Calculated properties

monoclinic C₃BrN (P2₁/m, no. 11)
functional: rVV10
mean atomic volume: 18.3 A^3/atom

trigonal HfSn₃S₃Se₅ (P3m1, no. 156)
functional: rVV10
mean atomic volume: 25.5 A^3/atom

KNaCu2Se2 (P-3m1)
functional: HISS
mean atomic volume: 22.2 A^3/atom

rutile GeO₂, +1.6% uniaxial deformation along [110]
functional: GGA-PBEsol
mean atomic volume: 9.5 A^3/atom
observed: unstrained GeO2 (P42/mnm): volume 9.26 Å³/atom (diffraction)

hexagonal Nb₄GaC₂P (P6̄m2, no. 187)
functional: optB88-vdW
mean atomic volume: 14.2 A^3/atom

trigonal GaAl₃B₂P₆ (P3m1, no. 156)
functional: GGA-PBEsol
mean atomic volume: 17.3 A^3/atom

Zn2PBr (I-42d), -1.5% uniaxial strain along [001]
functional: PET-OMat-S (machine-learned potential)
mean atomic volume: 24.3 A^3/atom

tetragonal Ga₃NAs₂ (I4̄m2, no. 119), (001) in-plane biaxial strain of +1.5%
functional: MS-PBEl
mean atomic volume: 19.1 A^3/atom

rhombohedral AlBN₂ (R3m, no. 160), pressure: 1.5 GPa
functional: PET-OMat-S (machine-learned potential)
mean atomic volume: 8.3 A^3/atom

monoclinic Cs₂Pb₂BrCl₅ (Cm, no. 8)
functional: PET-MAD-S 1.6 (machine-learned potential)
mean atomic volume: 35.1 A^3/atom

rhombohedral BaPdCdGa (R3m, no. 160), -1% uniaxial deformation along [0001]
functional: GGA-PBEsol
mean atomic volume: 25.4 A^3/atom

tetragonal Ga₄NAs₂Sb (I4̄2m, no. 121), pressure: 0.5 GPa
functional: LDA
mean atomic volume: 19.8 A^3/atom

tetragonal ZnCN₂ (I4̄2d, no. 122)
functional: PET-OMat-S (machine-learned potential)
mean atomic volume: 13.6 A^3/atom
observed: volume 13.16 Å³/atom (293 K, diffraction)

trigonal NaInSe₂ (P3̄m1, no. 164), (0001) in-plane biaxial strain of -2%
functional: LDA
mean atomic volume: 22.2 A^3/atom
observed: unstrained NaInSe2 (R-3m): volume 23.79 Å³/atom (diffraction)

cinnabar CdTe (P3₁21, no. 152), (101̄0) in-plane biaxial strain of +2.4%
functional: Stillinger-Weber (force field)
mean atomic volume: 33.1 A^3/atom
observed: unstrained CdTe (F-43m): volume 34.01 Å³/atom (diffraction)

rhombohedral Sn₅S₂Se₂Te (R3m, no. 160)
functional: r²SCAN
mean atomic volume: 27.7 A^3/atom

PbGaAlSe4 (P4/nbm)
functional: B3LYP
mean atomic volume: 28.6 A^3/atom

orthorhombic ordered Ta₂Mo₀.₅W₀.₅ (Cmmm, no. 65)
functional: r²SCAN
mean atomic volume: 17.2 A^3/atom

monoclinic ordered SiS₀.₅Se₁.₅ (Cm, no. 8)
functional: r2SCAN+rVV10
mean atomic volume: 27.2 A^3/atom

orthorhombic K₂PdClBr₃ (Amm2, no. 38)
functional: SCAN+rVV10
mean atomic volume: 31.2 A^3/atom

rhombohedral NaIn₂BiI₆ (R3, no. 146)
functional: vdW-DF3-opt2
mean atomic volume: 42.5 A^3/atom

Si2C3 (I-4m2)
functional: GFN1-xTB (tight binding)
mean atomic volume: 10.0 A^3/atom

rhombohedral HgHfN₂ (R3̄m, no. 166)
functional: PET-OMat-S (machine-learned potential)
mean atomic volume: 15.3 A^3/atom

MgSbS2Br (C2/m)
functional: r²SCAN
mean atomic volume: 23.8 A^3/atom

tetragonal Ag₂Ni₃Zn (P4/mmm, no. 123)
functional: r2SCAN+rVV10
mean atomic volume: 12.8 A^3/atom

tetragonal Cs₂MgCdP₂ (P4̄m2, no. 115)
functional: GGA-PBEsol
mean atomic volume: 28.3 A^3/atom

Rb2NaInI2Cl2 (P2/m)
functional: PET-MAD-S 1.6 (machine-learned potential)
mean atomic volume: 38.2 A^3/atom

La2NiSi (R3m)
functional: HSE06
remark: doubtful: it relaxed to a cell whose proportions differ from the given one's by over 8%
mean atomic volume: 28.3 A^3/atom

Cs3Au2I (P4/mmm)
functional: r²SCAN
mean atomic volume: 42.5 A^3/atom

rutile SnO2 (P42/mnm), -0.8% uniaxial strain along [110]
functional: HISS
mean atomic volume: 11.7 A^3/atom
observed: unstrained SnO2 (P42/mnm): volume 11.91 Å³/atom (diffraction)

hexagonal AsSeBr (P6₃mc, no. 186)
functional: r2SCAN+D3(BJ)
mean atomic volume: 25.7 A^3/atom

AgCd2InSe4 (I-42m)
functional: r²SCAN
mean atomic volume: 28.5 A^3/atom